{"formula": "LaMnSbO6", "sg": "P312", "xc": "DFT-PBEsol", "single-crystal elastic constant C44 [GPa]": 58.82, "maximum site-projected spin moment [μB]": 2.511, "νH": 0.329, "longitudinal sound velocity vl (polycrystalline) [km/s]": 6.218, "aggregate shear-wave velocity VS [km/s]": 3.142, "ΘD (elastic) [K]": 445.3}
{"formula": "tetragonal ZrGeO4", "sg": "I4_1/amd, No. 141", "xc": "DFT-PBEsol", "single-crystal elastic constant C44 [GPa]": 85.84, "maximum zone-centre vibrational frequency of the computational cell [cm^-1]": 899.8, "νH": 0.322, "longitudinal sound velocity vl (polycrystalline) [km/s]": 7.735, "aggregate shear-wave velocity VS [km/s]": 3.960, "ΘD (elastic) [K]": 580.3}
{"formula": "trigonal Zr2HfS6", "sg": "P-31m, No. 162", "xc": "r2SCAN+D3(BJ)", "single-crystal elastic constant C44 [GPa]": 10.25, "νH": 0.221}
{"formula": "rhombohedral NiCoRhIr", "sg": "R3m, No. 160", "xc": "MACE-MPA-0 (machine-learned potential)", "single-crystal elastic constant C44 [GPa]": 104.5, "νH": 0.292, "longitudinal sound velocity vl (polycrystalline) [km/s]": 5.685, "aggregate shear-wave velocity VS [km/s]": 3.083, "ΘD (elastic) [K]": 436.4}
{"formula": "tetragonal IrRu2Si3", "sg": "P4/mmm, No. 123", "xc": "PET-OMAD-S (machine-learned potential)", "single-crystal elastic constant C44 [GPa]": 91.63, "νH": 0.345}
{"formula": "tetragonal ordered CsNa0.5Li0.5Se", "sg": "P-4m2, No. 115", "xc": "DFT-PBEsol", "single-crystal elastic constant C44 [GPa]": 8.41, "νH": 0.285, "longitudinal sound velocity vl (polycrystalline) [km/s]": 2.899, "aggregate shear-wave velocity VS [km/s]": 1.591, "ΘD (elastic) [K]": 168.8}
{"formula": "rhombohedral ordered Hg0.4Zn0.6Se0.8Te0.2", "sg": "R3m, No. 160", "xc": "DFT-PBEsol", "single-crystal elastic constant C44 [GPa]": 17.67, "νH": 0.339, "longitudinal sound velocity vl (polycrystalline) [km/s]": 3.501, "aggregate shear-wave velocity VS [km/s]": 1.728, "ΘD (elastic) [K]": 195.0}
{"formula": "tetragonal ZnCaSrN2", "sg": "I4mm, No. 107", "xc": "DFT (r2SCAN)", "single-crystal elastic constant C44 [GPa]": 24.95, "νH": 0.277, "longitudinal sound velocity vl (polycrystalline) [km/s]": 5.652, "aggregate shear-wave velocity VS [km/s]": 3.139, "ΘD (elastic) [K]": 400.4}
{"formula": "tetragonal Pt3CaP", "sg": "I4mm, No. 107", "xc": "PET-OMat-S (machine-learned potential)", "single-crystal elastic constant C44 [GPa]": 47.12, "νH": 0.337, "longitudinal sound velocity vl (polycrystalline) [km/s]": 4.098, "aggregate shear-wave velocity VS [km/s]": 2.033, "ΘD (elastic) [K]": 260.2}
{"formula": "rhombohedral TiSrO3", "sg": "R3m, No. 160", "xc": "DFT-PBEsol", "single-crystal elastic constant C44 [GPa]": 48.60, "νH": 0.309, "longitudinal sound velocity vl (polycrystalline) [km/s]": 6.966, "aggregate shear-wave velocity VS [km/s]": 3.663, "ΘD (elastic) [K]": 535.5, "observed": "TiSrO3 (Pm-3m): Poisson's ratio = 0.237, Debye temperature = 515 K (from heat capacity below 9 K, on a single crystal); TiSrO3 (perovskite, Pm-3m): longitudinal speed of sound = 8.03 km/s (isotropic aggregate value), transverse speed of sound = 4.77 km/s (isotropic aggregate)"}
{"formula": "Zr6MoRh", "sg": "I4/mmm", "xc": "PET-OMAD-S (machine-learned potential)", "single-crystal elastic constant C44 [GPa]": 41.14, "νH": 0.340, "longitudinal sound velocity vl (polycrystalline) [km/s]": 4.393, "aggregate shear-wave velocity VS [km/s]": 2.161, "ΘD (elastic) [K]": 267.3}
{"formula": "hexagonal Co5Ge3", "sg": "P6_3/mcm, No. 193", "xc": "PET-OMat-S (machine-learned potential)", "single-crystal elastic constant C44 [GPa]": 12.44, "νH": 0.395, "longitudinal sound velocity vl (polycrystalline) [km/s]": 4.776, "aggregate shear-wave velocity VS [km/s]": 1.990, "ΘD (elastic) [K]": 288.4}
{"formula": "rhombohedral CuAuRh2Sc4", "sg": "R-3m, No. 166", "xc": "PET-MAD-S 1.6 (machine-learned potential)", "single-crystal elastic constant C44 [GPa]": 44.36, "νH": 0.335, "longitudinal sound velocity vl (polycrystalline) [km/s]": 4.740, "aggregate shear-wave velocity VS [km/s]": 2.361, "ΘD (elastic) [K]": 304.8}
{"formula": "rhombohedral Ga5N2As2Sb", "sg": "R3m, No. 160", "xc": "MACE-MPA-0 (machine-learned potential)", "single-crystal elastic constant C44 [GPa]": 22.45, "νH": 0.368, "longitudinal sound velocity vl (polycrystalline) [km/s]": 4.182, "aggregate shear-wave velocity VS [km/s]": 1.911, "ΘD (elastic) [K]": 238.7}
{"formula": "Ru5Ir3AgCu", "sg": "P3m1", "xc": "PET-OMat-S (machine-learned potential)", "single-crystal elastic constant C44 [GPa]": 81.05, "νH": 0.298}
{"formula": "tetragonal AlRh4Y2Ge3", "sg": "P-4m2, No. 115", "xc": "PET-OMAD-S (machine-learned potential)", "single-crystal elastic constant C44 [GPa]": 36.53, "νH": 0.397}
{"formula": "rhombohedral Pb2Bi3LaSn2O12", "sg": "R3, No. 146", "xc": "MACE-MPA-0+D3(BJ) (machine-learned potential)", "single-crystal elastic constant C44 [GPa]": 26.79, "maximum zone-centre vibrational frequency of the computational cell [cm^-1]": 575.5, "νH": 0.317, "longitudinal sound velocity vl (polycrystalline) [km/s]": 3.487, "aggregate shear-wave velocity VS [km/s]": 1.805, "ΘD (elastic) [K]": 238.2}
{"formula": "hexagonal CoNbP", "sg": "P-62m, No. 189", "xc": "PET-OMat-S (machine-learned potential)", "single-crystal elastic constant C44 [GPa]": 120.9, "νH": 0.288, "longitudinal sound velocity vl (polycrystalline) [km/s]": 6.645, "aggregate shear-wave velocity VS [km/s]": 3.626, "ΘD (elastic) [K]": 512.0}
{"formula": "tetragonal Co9Fe2Mn", "sg": "P4/mmm, No. 123", "xc": "MEAM (force field)", "single-crystal elastic constant C44 [GPa]": 125.6, "νH": 0.335}
{"formula": "rhombohedral Sn2Pd4ScY", "sg": "R-3m, No. 166", "xc": "PET-OMAD-S (machine-learned potential)", "single-crystal elastic constant C44 [GPa]": 31.75, "νH": 0.368, "longitudinal sound velocity vl (polycrystalline) [km/s]": 4.175, "aggregate shear-wave velocity VS [km/s]": 1.911, "ΘD (elastic) [K]": 244.8}
{"formula": "rhombohedral Al4Co3", "sg": "R-3m, No. 166", "xc": "EAM (force field)", "single-crystal elastic constant C44 [GPa]": 66.22, "νH": 0.287, "longitudinal sound velocity vl (polycrystalline) [km/s]": 6.659, "aggregate shear-wave velocity VS [km/s]": 3.640, "ΘD (elastic) [K]": 516.1}
{"formula": "AgCuIn2Te4", "sg": "I-42m", "xc": "DFT-PBEsol", "single-crystal elastic constant C44 [GPa]": 23.85, "νH": 0.341, "longitudinal sound velocity vl (polycrystalline) [km/s]": 3.414, "aggregate shear-wave velocity VS [km/s]": 1.678, "ΘD (elastic) [K]": 178.1}
{"formula": "tetragonal SnRhIrHf", "sg": "I-4m2, No. 119", "xc": "MACE-MPA-0 (machine-learned potential)", "single-crystal elastic constant C44 [GPa]": 76.38, "νH": 0.335}
{"formula": "tetragonal GaMn2W", "sg": "P4/mmm, No. 123", "xc": "PET-OMat-S (machine-learned potential)", "single-crystal elastic constant C44 [GPa]": 94.58, "νH": 0.312, "longitudinal sound velocity vl (polycrystalline) [km/s]": 5.480, "aggregate shear-wave velocity VS [km/s]": 2.864, "ΘD (elastic) [K]": 405.7}
{"formula": "tetragonal ordered Sr0.5Ca0.5O", "sg": "I4_1/amd, No. 141", "xc": "DFT-PBEsol", "single-crystal elastic constant C44 [GPa]": 62.94, "νH": 0.232, "longitudinal sound velocity vl (polycrystalline) [km/s]": 6.675, "aggregate shear-wave velocity VS [km/s]": 3.942, "ΘD (elastic) [K]": 523.7}
{"formula": "trigonal AlSCl", "sg": "P3m1, No. 156", "xc": "HSE06+D3", "single-crystal elastic constant C44 [GPa]": 2.71, "νH": 0.276}
{"formula": "In4GaP5", "sg": "I-4", "xc": "PET-MAD-S 1.6+D3(BJ) (machine-learned potential)", "single-crystal elastic constant C44 [GPa]": 47.45, "νH": 0.286, "empirical-model Hv [GPa]": 5.199, "longitudinal sound velocity vl (polycrystalline) [km/s]": 4.948, "aggregate shear-wave velocity VS [km/s]": 2.707, "ΘD (elastic) [K]": 310.8}
{"formula": "tetragonal TiCu2Li2S4", "sg": "I-42m, No. 121", "xc": "MACE-MPA-0 (machine-learned potential)", "single-crystal elastic constant C44 [GPa]": 15.30, "νH": 0.272, "longitudinal sound velocity vl (polycrystalline) [km/s]": 4.694, "aggregate shear-wave velocity VS [km/s]": 2.628, "ΘD (elastic) [K]": 324.5}
{"formula": "trigonal ZnSrO2", "sg": "P3_121, No. 152", "xc": "rigid-ion Morse (force field)", "single-crystal elastic constant C44 [GPa]": 26.30, "maximum zone-centre vibrational frequency of the computational cell [cm^-1]": 718.2, "νH": 0.364, "longitudinal sound velocity vl (polycrystalline) [km/s]": 4.933, "aggregate shear-wave velocity VS [km/s]": 2.278, "ΘD (elastic) [K]": 306.7}
{"formula": "trigonal Al4N3P", "sg": "P3m1, No. 156", "xc": "PET-MAD-S 1.6 (machine-learned potential)", "single-crystal elastic constant C44 [GPa]": 78.35, "νH": 0.277, "empirical-model Hv [GPa]": 12.09, "longitudinal sound velocity vl (polycrystalline) [km/s]": 9.264, "aggregate shear-wave velocity VS [km/s]": 5.142, "ΘD (elastic) [K]": 736.6}
{"formula": "orthorhombic Pt3Co2", "sg": "Fmmm, No. 69", "xc": "EAM (force field)", "single-crystal elastic constant C44 [GPa]": 98.95, "νH": 0.370, "longitudinal sound velocity vl (polycrystalline) [km/s]": 4.420, "aggregate shear-wave velocity VS [km/s]": 2.009, "ΘD (elastic) [K]": 284.5}
{"formula": "Pb5CdS6", "sg": "P-3m1", "xc": "PET-MAD-S 1.6 (machine-learned potential)", "single-crystal elastic constant C44 [GPa]": 33.74, "νH": 0.328, "longitudinal sound velocity vl (polycrystalline) [km/s]": 3.520, "aggregate shear-wave velocity VS [km/s]": 1.783, "ΘD (elastic) [K]": 201.9}